DFT-PBEsol run on orthorhombic ordered Hg₀.₂₅Zn₀.₇₅Se (space group Pmn2₁), point defect Cd_Zn (site 2 of 2), x_Cd = 4.17% finished: theoretical widest band gap in the vicinity of the Fermi level = 0.573 eV, theoretical occupied-unoccupied gap = 0.573 eV
hybrid DFT (HSE06) run on MgMnF4 (space group P21/c) finished: theoretical widest band gap in the vicinity of the Fermi level = 5.538 eV, theoretical occupied-unoccupied gap = 5.538 eV, maximum site-projected spin moment = 4.448 Bohr magnetons
DFT (LDA) run on Cd2ZnSe3 (space group P31m), S substituting for Se (next to 3 Cd and 1 Zn), 1 in 18 finished: theoretical widest band gap in the vicinity of the Fermi level = 0.476 eV, theoretical occupied-unoccupied gap = 0.476 eV [experimental value: undoped Cd2ZnSe3 (alloy, P63mc): band gap 1.99 eV (295 K, photoluminescence)]
DFT-PBEsol run on rhombohedral TaLaBa₂O₆ (space group R3̄), point defect Lu_Ba, substitution level 1/8 finished: theoretical widest band gap in the vicinity of the Fermi level = 3.711 eV, theoretical occupied-unoccupied gap = 0.000 eV
B3LYP run on trigonal Sn₃Mg₄Ge₃O₁₆ (space group P3m1), point defect Va_O× (next to 2 Ge and 1 Mg), 26-atom simulation cell finished: theoretical widest band gap in the vicinity of the Fermi level = 3.116 eV, theoretical occupied-unoccupied gap = 3.116 eV
GW (G0W0 from r²SCAN) run on monoclinic GeCu₂O₄ (space group C2/c) finished: theoretical widest band gap in the vicinity of the Fermi level = 3.046 eV, theoretical occupied-unoccupied gap = 3.046 eV
DFT-PBEsol run on trigonal BaI₂ (space group P31m), point defect Br_I (4-fold site), substitution level 1/18 finished: theoretical widest band gap in the vicinity of the Fermi level = 2.809 eV, theoretical occupied-unoccupied gap = 2.809 eV
PBEsol+D3(BJ) run on rhombohedral Sb₂SSe₂ (space group R3m), point defect Br_S, substitution level 1/7 finished: theoretical widest band gap in the vicinity of the Fermi level = 0.396 eV, theoretical occupied-unoccupied gap = 0.000 eV [experimental value: Sb2SSe2 (alloy, Pnma): band gap 1.25 eV (nanostructure, optical absorption)]
HISS run on Mg2PN3 (space group Cmc21), Be substituting for Mg, 1 in 16 finished: theoretical widest band gap in the vicinity of the Fermi level = 6.107 eV, theoretical occupied-unoccupied gap = 6.107 eV [experimental value: undoped Mg2PN3 (Cmc21): band gap 5.3 eV (powder, N K-edge X-ray emission and absorption spectroscopy)]
r²SCAN+rVV10 run on Zr2Pd2InSb (space group I-42d), Co substituting for Pd, 1 in 8 finished: theoretical widest band gap in the vicinity of the Fermi level = 0.612 eV, theoretical occupied-unoccupied gap = 0.000 eV
hybrid DFT (HSE06) run on TaTe4 (space group C2/c), Ir substituting for Ta, 1 in 6 finished: theoretical widest band gap in the vicinity of the Fermi level = 0.208 eV, theoretical occupied-unoccupied gap = 0.208 eV [experimental value: undoped TaTe4 (P4/mcc): band gap 0 eV (metallic, no gap)]
M05 run on cuprite Cu₂O, point defect Ga_Cu, substitution level 1/16 finished: theoretical widest band gap in the vicinity of the Fermi level = 2.241 eV, theoretical occupied-unoccupied gap = 2.241 eV [experimental value: undoped Cu2O (Pn-3m): band gap 2.16 eV]
r²SCAN+D3(BJ) run on ilmenite-type ZnSiO3 (space group R-3) finished: theoretical widest band gap in the vicinity of the Fermi level = 4.679 eV, theoretical occupied-unoccupied gap = 4.679 eV
OFR2 run on tusionite (MnB₂SnO₆) finished: theoretical widest band gap in the vicinity of the Fermi level = 1.616 eV, theoretical occupied-unoccupied gap = 1.616 eV
hybrid DFT (HSE06) run on triclinic Nb₃Fe₃SO₁₁ (space group P1), middle dopant–dopant configuration (remark: not the ground state) finished: theoretical widest band gap in the vicinity of the Fermi level = 1.402 eV, theoretical occupied-unoccupied gap = 1.402 eV, maximum site-projected spin moment = 4.147 Bohr magnetons
LAK run on ZnAl2O4 spinel (space group Fd-3m), Br substituting for O, 1 in 16 finished: theoretical widest band gap in the vicinity of the Fermi level = 3.989 eV, theoretical occupied-unoccupied gap = 0.000 eV